formula, symmetry, case, method, remark, result, measured
TiNbFe₄, F-43m, "double counting: fixed, kelvin: 600", PBEsol+DMFT at 600 K with a fixed double counting, -, "magnetic-ion character at the poorer band edge in DMFT, set to 0 if gapless or if a wide band determines the gap 0.0 %", -
FeVMoO₇, P2/m, -, GGA-PBE, -, net magnetization 0.0 Bohr magnetons per atom, -
RuV2O6, P42/mnm, -, r²SCAN, -, density ρ 5.55 g/cm^3; cohesive energy 5.78 eV atom⁻¹; density of states at the Fermi energy 0.401 per eV per atom, -
Be3MnO4, P-43m, -, r2SCAN+U, -, largest atom-resolved magnetic moment 3.85 μ_B; saturation magnetisation μ_0M_s 0.00 T; E(lowest non-FM order) − E(FM) -14 meV per magnetic atom, -
Ti₃W₃P₂, Fmm2, -, GGA-PBE, -, net magnetization 0.0 Bohr magnetons per atom, -
InI₂Br, C2/m, -, r2SCAN+rVV10, -, cell volume per atom 43 Å^3/atom, -
La₂MgPtO₆, P2₁/c, -, r2SCAN+rVV10, -, formation energy from the elements -2.8 eV atom⁻¹, -
UOTe, P4/nmm, -, GGA-PBE, -, cell volume per atom 22 Å^3/atom, volume = 20.12 Å³/atom (diffraction)
mercurous bromide, I4/mmm, -, r2SCAN+rVV10, without LO-TO splitting, top zone-centre optical mode 209 cm⁻¹, highest zone-centre phonon = 220 cm⁻¹ (Raman and infrared spectroscopy)
AuCu3-type GdSn₃, -, -, r²SCAN, -, cell volume per atom 26 Å^3/atom, volume = 25.46 Å³/atom (diffraction)
lithium perrhenate, Cm, -, GGA-PBE, -, theoretical minimum direct energy gap 4.11 eV, -
tungsten oxytrichloride, C2, -, r2SCAN+U+rVV10, -, theoretical minimum direct energy gap 1.04 eV, -
YSn₂, Cmcm, -, r²SCAN, -, net magnetization 0.0 Bohr magnetons per atom, -
TeS₅, C2, -, r2SCAN+rVV10, -, formation energy from the elements 0.0 eV atom⁻¹, -
spinel nickel ferrite, -, -, r2SCAN+U, -, theoretical minimum direct energy gap 1.93 eV, -
Lu₂SnTe₄, Pnma, -, r2SCAN+rVV10, -, theoretical energy gap 1.2 eV, -
TiCu₄Be, R3m, -, r²SCAN, -, net magnetization 0.0 Bohr magnetons per atom, -
PbAl₂O(BO₃)₂, R32, -, HSE, -, net magnetization 0.0 Bohr magnetons per atom, -
KNaY₂Se₄, R-3m, -, HSE, -, theoretical minimum direct energy gap 3.66 eV, -
ReFeP, Pnma, -, r²SCAN, -, cell volume per atom 14 Å^3/atom, -
NaBa₂NbO₄(O₂), Amm2, -, HSE, -, theoretical energy gap 1.3 eV, -
Zn₂Al₃F₁₃, R-3m, -, GGA-PBE, -, net magnetization 0.0 Bohr magnetons per atom, -
MgBe₄TeSe₄, P2₁, compare: mixture, LDA, -, V_LDA 18.94 Å^3/atom; formation energy in the local density approximation -0.782 eV atom⁻¹, -
Mo₃O₃Cl₁₁, P1, -, r2SCAN+U+rVV10, the magnetic order is undecided, largest atom-resolved magnetic moment 0.62 μ_B; saturation magnetisation μ_0M_s 0.03 T; E(lowest non-FM order) − E(FM) 0.0 meV per magnetic atom, -
BaZnGe, Pnma, -, r²SCAN, -, density ρ 6.07 g/cm^3; signed distance to the hull of all other phases (positive above) 80 meV atom⁻¹; cohesive energy 2.98 eV atom⁻¹; density of states at the Fermi energy 0.02 per eV per atom, -
MgFe₂F₆, C2/m, -, GGA-PBE, -, net magnetization 0.0 Bohr magnetons per atom, -
PaCo₃B₂, P6/mmm, -, r²SCAN, -, formation energy from the elements -0.4 eV atom⁻¹, -
Li₃(TeO₃)(OH), P2₁/m, -, r2SCAN+rVV10, -, density ρ 3.48 g/cm^3; signed distance to the hull of all other phases (positive above) -5 meV atom⁻¹; cohesive energy 4.11 eV atom⁻¹, -
MnVO₃(PO₄), P1, -, r2SCAN+U, -, formation energy from the elements -2.2 eV atom⁻¹, -
CsBiFe₂O₅, P2/c, -, PBE+U, -, formation energy from the elements -1.7 eV atom⁻¹, -
CsAgFe₂Te₄, P2, -, r2SCAN+rVV10, -, density ρ 5.09 g/cm^3; signed distance to the hull of all other phases (positive above) 87 meV atom⁻¹; cohesive energy 3.29 eV atom⁻¹, -
Y₂BrCl₂, C2/m, -, HSE, -, theoretical minimum direct energy gap 1.28 eV, -